PBEsol gives InMnGe in P4/nmm a DOS near EF (about ±0.2 eV) of 0.591 states/eV per atom, an electron spin polarization in an energy window around EF of 10.49 %, a shear modulus (VRH average) of 50.27 GPa, a modulus of elasticity (Hill average) of 127.6 GPa, a stiffness matrix element C11 of 133.1 GPa and a stiffness matrix element C12 of 80.95 GPa. PBEsol+DMFT gives orthorhombic Co1 Cu3 Ni1 in Imm2 (+5.4% shear strain between [001] and [010]) a largest local d moment surviving at long times in the paramagnet of 1.210 μB, a largest instantaneous d-electron local moment of 1.675 μB and a m*/m_band of 3.183. HSE06 gives ScAs in P63/mmc a computed energy band gap of 0.0 eV. In experiments on ScAs (Fm-3m), the band gap is 0 eV (metallic, no gap). PBEsol gives Mg3BN3 in P4/mmm (-1% biaxial strain in the (001) plane) a median photon energy hν for optical transitions of 6.484 eV, a strain energy of 2.065 meV per atom and a half-trace of the in-plane stress tensor (compression negative) of -3.012 GPa. HSE06 gives orthorhombic Cr1 Fe1 Ir2 in Pmmm (+2% biaxial strain in the (001) plane) (remark: doubtful: the run may have ended in a false, metastable or unconverged electronic or spin state) a total magnetic moment per atom of 1.0 Bohr magnetons per atom. r²SCAN gives MgCdB4 in Fmmm a calculated density of 4.828 g/cc, an average nearest-neighbor distance of 2.029 Å, a lattice parameter along the a axis of 7.378 Å, a lattice parameter b of 10.79 Å and a length of lattice vector c of 12.45 Å. r²SCAN predicts that Mg7Se6Te in R3m has a formation energy of -1.4 eV per atom. r²SCAN gives orthorhombic Al6 Co3 Ni1 in Amm2 a total magnetic moment per atom of 0.3 Bohr magnetons per atom. PBEsol predicts that Ba5AuZn4 in P4/mmm (-0.75% uniaxial strain along [100]) has a mean atomic volume of 31 Å3/atom. PBEsol gives scheelite SrWO4 in I41/a (+3% shear strain between [001] and [100]) a me* of 2.93 m₀. PET-OMat-S (machine-learned potential) gives cubic Co1 Ge1 Ru1 Zr1 in F4̄3m a bulk modulus B0 of 178 GPa. HSE06 gives tetragonal Ru1 Sc1 Zn5 in P4/mmm (+2.4% biaxial strain in the (001) plane) a DOS near EF (about ±0.2 eV) of 0.549 states/eV per atom, a strain energy of 5.451 meV per atom and a half-trace of the in-plane stress tensor (compression negative) of 1.848 GPa. PBEsol predicts that hexagonal Mg5 Na1 in P6/mmm (on the lattice of SrMg5) has a computed energy band gap of 0.0 eV. HSE06 gives monoclinic Rb2 Se4 Sn2 Sr1 in C2/m (on the lattice of Rb2SrSn2S4) a computed smallest valence-to-conduction band gap at the same k-point of 1.173 eV. LDA gives Pd4Ni3Ga in I4/mmm (remark: doubtful: it includes the strain energy of another functional's geometry) a formation energy of -0.2 eV per atom. PBEsol gives orthorhombic In4 Nb1 Rh6 Ti1 in Cmmm a wavenumber of the lowest-lying optical phonon at the Brillouin zone centre (negative if imaginary) of 54.41 1/cm. WC predicts that cubic Co1 Y1 Zn4 in F4̄3m has a harmonic mean of the directional hole effective masses of 0.181 m₀. r2SCAN+D3(BJ) gives monoclinic Bi1 Sb1 Sc2 Se6 in Cm (+1.5% shear strain between [001] and [010]) a me* of 0.63 m₀. GW (G₀W₀@r2SCAN) predicts that monoclinic Cl3 Cu1 Sn1 in Pm has a computed energy band gap of 2.9 eV. optPBE-vdW gives rhombohedral As5 Ga5 In2 Sb2 in R3m a formation energy of -0.2 eV per atom. OFR2 predicts that tetragonal Al4 Cu1 Ir3 in I4/mmm (I4/mmm order with 50% unlike pairs) has a DOS near EF (about ±0.4 eV) of 0.257 states/eV per atom. TM predicts that orthorhombic Fe1 Si2 Ti2 in Immm (remark: doubtful: it includes the strain energy of another functional's geometry) has a formation energy of -0.8 eV per atom. HSE06 predicts that trigonal Ca2 O3 Y1 in P3̄m1 has a DOS near EF (about ±0.2 eV) of 0.155 states/eV per atom, a shear modulus (VRH average) of 87.94 GPa, a modulus of elasticity (Hill average) of 215.2 GPa, a stiffness matrix element C11 of 243.1 GPa, a stiffness matrix element C12 of 69.29 GPa and a stiffness matrix element C13 of 75.21 GPa. r2SCAN+D4 gives tetragonal Ba1 Se2 Te1 in P4̄2₁m a harmonic mean of the directional hole effective masses of 1.129 m₀.